Computed values

[HSE06+D3(BJ)] ordered Sr0.5Ca0.5O in P-6m2, (11-20)-oriented surface, 5.1 Å slab: computed minimum direct energy gap = 1.772 eV
[PBE+D3(BJ)] SnGe3 in R3m, (11-20) surface, 4.2 Å film, hydrogen-capped: computed minimum direct energy gap = 1.942 eV
[PBE+D3(BJ)] BiSbGa2Te6 in Pm (remark: doubtful: the gap is so narrow that the bands may be crossed or inverted): computed minimum direct energy gap = 0.331 eV
[r2SCAN] SnSi3 in P2/m: computed minimum direct energy gap = 0.451 eV
[PBEsol] In3PAs2 in C2, (100)-oriented surface, 18.9 Å slab: computed minimum direct energy gap = 0.587 eV [measured: bulk In3PAs2 (alloy, F-43m): band gap 0.7 eV (0 K, transmission edge and photoluminescence)]
[HSE06+D4] Cd2SiO4 in Pbam, (010) surface, 4.9 Å film: computed minimum direct energy gap = 1.633 eV
[PBE+D3(BJ)] Ga2NAs in P3m1, (11-20)-oriented surface, 3.6 Å slab: computed minimum direct energy gap = 2.075 eV
[HSE06@PBE] ordered Cd0.5Zn0.5S in P3m1, (11-20)-oriented surface, 5.9 Å slab: computed minimum direct energy gap = 3.265 eV
[LDA] CdCl2-type magnesium chloride, two-dimensional (2D) nanosheet, 2 layers thick: computed minimum direct energy gap = 5.700 eV [measured: bulk MgCl2 (R-3m): band gap 9.2 eV]
[HSE06] ilmenite-type magnesium metastannate, (11-20)-oriented surface, 8.0 Å slab: computed minimum direct energy gap = 2.802 eV
[HSE06@PBE] ordered In0.5Ga0.5Se0.5Te0.5 in R3m, two-dimensional (2D) nanosheet, 3 layers thick: computed minimum direct energy gap = 1.271 eV
[HSEsol] RbSbF6 (rubidium hexafluoroantimonate) in R-3, (11-20)-oriented surface, 15.5 Å slab: computed minimum direct energy gap = 7.536 eV
[GLLB-SC] wurtzite cadmium telluride in P63mc, (10-10)-oriented surface, 4.0 Å slab: computed minimum direct energy gap = 2.858 eV [measured: CdTe (P63mc): band gap 1.47 eV (film, UV-Vis absorption)]
[PBEsol] HfZrO4 in Pc, (010) surface, 5.0 Å film: computed minimum direct energy gap = 3.520 eV
[PBE] Ta2O5 (tantalum pentoxide) in Pmmn: computed minimum direct energy gap = 2.976 eV [measured: Ta2O5 (Amm2): band gap 4.0 eV (powder, diffuse reflectance)]
[PW91] ordered Ba3Si0.5Ge0.5I2 in Fdd2, (010)-oriented surface, 3.6 Å slab: computed minimum direct energy gap = 0.911 eV
[PBEsol] GeSi2 in P-3m1, (11-20)-oriented surface, H-capped slab of thickness 5.8 Å: computed minimum direct energy gap = 1.369 eV
[PBE] wurtzite zinc oxide, (10-10)-oriented surface, 11.4 Å slab: computed minimum direct energy gap = 0.907 eV [measured: bulk ZnO (hexagonal, P63mc): band gap 3.35 eV]
[HSE06] KLaTiO4 in P4/nmm, (100) surface, 7.6 Å film: computed minimum direct energy gap = 4.422 eV [measured: bulk KLaTiO4 (P4/nmm): band gap 4.09 eV (powder)]
[GLLB-SC] CaCdF4 (calcium cadmium fluoride) in Pmmn: computed minimum direct energy gap = 7.726 eV
[PBE+D3(BJ)] monoclinic indium monoselenide in C2/m, two-dimensional (2D) nanosheet, 1L: computed minimum direct energy gap = 1.975 eV [measured: bulk InSe (layered): smallest direct gap 1.42 eV (optical)]
[PBE] ordered Na0.5Li0.5AlO2 in C2/m, (010)-oriented surface, 7.1 Å slab: computed minimum direct energy gap = 3.132 eV
[LDA] zinc-blende SiGe in F-43m, (110) surface, 9.8 Å film, hydrogen-capped: computed minimum direct energy gap = 0.984 eV
[HSE06@PBE] SrCa2F6 in P-3m1, (10-10) surface, 6.8 Å film: computed minimum direct energy gap = 8.122 eV
[vdW-DF-cx] ordered Mg0.25Cd0.25Zn0.5S in R3m, (11-20)-oriented surface, 7.8 Å slab: computed minimum direct energy gap = 2.647 eV
[PBEsol] ordered Sc0.75In0.25N in R-3m, (11-20)-oriented surface, 8.0 Å slab: computed minimum direct energy gap = 0.560 eV
[PBEsol] ordered In0.75Al0.25P in P3m1, (11-20)-oriented surface, 10.2 Å slab: computed minimum direct energy gap = 1.536 eV [measured: In0.75Al0.25P (alloy, P63mc): band gap 2.05 eV (nanostructure, 300 K, cathodoluminescence)]
[TPSS] rock-salt barium selenide, (001)-oriented surface, 9.9 Å slab: computed minimum direct energy gap = 1.955 eV [measured: bulk BaSe (NaCl structure, Fm-3m): smallest direct gap 3.66 eV (2 K, at X)]
[PBE0+D3(BJ)-ATM] 2H-gallium antimonide, (11-20)-oriented surface, 12.8 Å slab: computed minimum direct energy gap = 2.254 eV [measured: GaSb (P63mc): band gap 0.84 eV (nanostructure, monochromated valence EELS onset)]
[HSE06@PBE] In2GaP3 (indium gallium phosphide) in P3m1, (11-20)-oriented surface, 6.1 Å slab: computed minimum direct energy gap = 1.511 eV
[HSE06@PBE] CsTlClI in P4mm, (110)-oriented surface, 6.8 Å slab: computed minimum direct energy gap = 4.105 eV
[PBE+D3] ordered Bi2Se0.5Te2.5 in P2/m, two-dimensional (2D) nanosheet, 1L: computed minimum direct energy gap = 1.264 eV